Computed values

* Zn₂Al₃ [P3̄m1, No. 164], keeping the Au₂Al₃ lattice: optB86b-vdW (remark: doubtful) electronic density of states near the Fermi level (within about 0.2 eV) 0.443 states/eV per atom
* Hf₃SSe₂Te₃ [P3m1, No. 156], (0001)-plane biaxial strain: +0.8%: r2SCAN+rVV10 computed band gap 0.00 eV
* NaCrSe₂ [P3̄m1, No. 164]: PBEsol cell length a 3.707 Å, unit cell dimension c 6.813 Å, ρ_calc 4.771 g/cc, mean nearest-neighbour (NN) spacing 2.639 Å, smallest first-neighbour distance of sodium 2.971 Å, maximum first-shell bond length around sodium 2.971 Å
* Hg3TeSe2 [Cmc21], -1% uniaxial strain along [001]: r2SCAN maximum first-shell bond length around selenium 2.691 Å, average transverse strain 0.308 %
* TiVHf₂S₈ [P3̄m1, No. 164]: r2SCAN maximum local spin moment 1.263 μ_B
* Sn₃ZrSSe₇ [Cm, No. 8]: mBEEF (remark: doubtful: it includes the strain energy of another functional's geometry) E_f -0.59 eV/atom
* rocksalt LaSb: RPA@r2SCAN (remark: doubtful: it includes the strain energy of another functional's geometry) E_f -1.40 eV/atom [observed: formation enthalpy = -261.1 kJ/mol (300 K, direct-reaction isoperibol calorimetry)]
* Sr₂Ni₆Sn [C2/m, No. 12], -0.5% axial strain in the [100] direction: r2SCAN cell length a 9.500 Å, b lattice parameter 5.550 Å, unit cell dimension c 5.899 Å, ρ_calc 7.125 g/cc, mean nearest-neighbour (NN) spacing 2.521 Å, smallest first-neighbour distance of nickel 2.353 Å
* Pd₄Se [P4̄2₁c, No. 114]: SevenNet-0 (machine-learned potential) E_f -0.15 eV/atom
* Fe₂Rh₅Si [Pbam, No. 55]: PBEsol net magnetic moment μ 1.07 Bohr magnetons per atom
* Ru₂Co₃PtAl₆ [P4/mmm, No. 123]: PET-OMat-S (machine-learned potential) elastic stiffness constant C44 111.0 GPa, Voigt-Reuss-Hill Poisson ratio ν_VRH 0.288, polycrystalline P-wave velocity 6.102 km s⁻¹, polycrystalline transverse sound velocity 3.332 km s⁻¹, θD from elastic constants 472.5 K
* Cr3Au5 [Cmmm], at 6 GPa: PBEsol (remark: not the ground state) maximum first-shell bond length around chromium 3.082 Å, volumetric strain -3.964 %
* Ba3SrRh2O9 [P-3m1], at 1.5 GPa: PBEsol electronic density of states near the Fermi level (within about 0.4 eV) 0.481 states/eV per atom, spin polarisation of the electronic states near the Fermi level -31.73 %, maximum local spin moment 1.051 μ_B
* BiNS₂F₆ [Cmmm, No. 65], +2.25% shear deformation between [100] and [010]: G0W0+BSE binding energy of the first direct exciton 3.044 eV, energy of the lowest optically active exciton 4.523 eV
* CO₂ [Pbcn, No. 60], 1 GPa: rVV10 V/N 13.1 Å³/atom [observed: CO2 (Pa-3) at ambient pressure: volume = 14.82 Å³/atom (150 K, diffraction)]
* LuAu₂ [P6/mmm, No. 191], +3.6% axial strain in the [0001] direction: vdW-DF-cx electronic density of states near the Fermi level (within about 0.2 eV) 0.587 states/eV per atom, Fermi-surface average of vF 6.123 10⁵ m/s, longitudinal stress in uniaxial tension (+) or compression (−) 4.478 GPa
* Li₂ZnSiO₄ [C2/m, No. 12]: r2SCAN V/N 8.3 Å³/atom
* LaAu₆Si₂ [P4/mmm, No. 123], (001)-plane biaxial strain: -1.6%: r2SCAN+rVV10 V/N 18.3 Å³/atom
* SrCa2Tl4O9 [R32]: rSCAN (remark: doubtful) hole eff. mass (directional harmonic avg.) 1.690 m_e
* Ga₄Al₃PAs₆ [R3m, No. 160]: r2SCAN V/N 22.5 Å³/atom
* In2Au4SbBi [Fmmm]: r2SCAN electronic density of states near the Fermi level (within about 0.4 eV) 0.360 states/eV per atom
* Cs₂NiIClBr₂ [Pm, No. 6], keeping the Cs₂PtIClBr₂ lattice: PBEsol B0 9 GPa
* Cs₂AuBi [Cmcm, No. 63]: r2SCAN+D3(BJ) hole eff. mass (directional harmonic avg.) 1.328 m_e
* VTi₃S₄Te₄ [P3m1, No. 156]: rVV10 net magnetic moment μ 0.07 Bohr magnetons per atom